DFT results

Within MACE-MPA-0+D3(BJ) (machine-learned potential), hexagonal GaNbC2 (P6_3mc, hexagonal) (remark: without LO-TO splitting) is found to have a highest phonon wavenumber at q = 0 (without LO–TO splitting) of 486 cm^-1.
orthorhombic HfGeO4 (Cmmm, orthorhombic) was studied in r2SCAN meta-GGA (remark: without LO-TO splitting), where its highest phonon wavenumber at q = 0 (without LO–TO splitting) equals 820 cm^-1.
Within DFT (PBE), W3MoO12 (P4) (+1.5% biaxial strain in the (001) plane, other dimensions held) (remark: without LO-TO splitting) is found to have a highest phonon wavenumber at q = 0 (without LO–TO splitting) of 1016 cm^-1.
tetragonal Ba2TiRuO6 (P4/mmm, tetragonal) was studied in MACE-MPA-0 (machine-learned potential) (remark: without LO-TO splitting), where its highest phonon wavenumber at q = 0 (without LO–TO splitting) equals 561 cm^-1.
Within DFT (PBEsol), Sr2PtSeO6 (C2/m) (remark: without LO-TO splitting) is found to have a highest phonon wavenumber at q = 0 (without LO–TO splitting) of 652 cm^-1.
Within DFT (PBE), half-Heusler LuPtBi (F-43m, cubic) (remark: without LO-TO splitting) is found to have a highest phonon wavenumber at q = 0 (without LO–TO splitting) of 130 cm^-1.
tetragonal TaO2F (P4/mmm, tetragonal) was studied in PET-MAD-S 1.6 (machine-learned potential) (remark: without LO-TO splitting), where its highest phonon wavenumber at q = 0 (without LO–TO splitting) equals 526 cm^-1.
Within PET-MAD-S 1.6 (machine-learned potential), trigonal TiWC (P3m1, trigonal) (remark: without LO-TO splitting) is found to have a highest phonon wavenumber at q = 0 (without LO–TO splitting) of 667 cm^-1.
Cu2ZrSiO6 (R3) was studied in MACE-MPA-0 (machine-learned potential) (remark: without LO-TO splitting), where its highest phonon wavenumber at q = 0 (without LO–TO splitting) equals 638 cm^-1.
cubic PdCoNi2 (F-43m, cubic) was studied in PET-OMat-S (machine-learned potential) (remark: without LO-TO splitting), where its highest phonon wavenumber at q = 0 (without LO–TO splitting) equals 226 cm^-1.
anhydrite (CaSO4) (-2.4% biaxial strain in the (001) plane) was studied in DFT (PBEsol) (remark: without LO-TO splitting), where its highest phonon wavenumber at q = 0 (without LO–TO splitting) equals 1124 cm^-1. When unstrained CaSO4 (Cmcm) is measured, the highest zone-centre phonon is 1160 cm⁻¹ (Raman).
Within SevenNet-0+D3(BJ) (machine-learned potential), As5P3O12 (P1) (remark: doubtful: it relaxed to a cell whose proportions differ from the given one's by over 8%; without LO-TO splitting) is found to have a highest phonon wavenumber at q = 0 (without LO–TO splitting) of 801 cm^-1.